PBEsol gives Sn2Cr3S8 (#12) a computed bandgap of 0.00 eV.
vdW-DF2 gives Cr5Mo2 (#139) a computed bandgap of 0.00 eV.
vdW-DF-cx gives PbHg3TeSe3 (Cm) a computed bandgap of 0.72 eV.
As measured, LaSF (P4/nmm) has an optical gap of 2.8 eV (at an unstated temperature). evGW0@r2SCAN predicts that LaSF (#129) has a computed bandgap of 3.18 eV.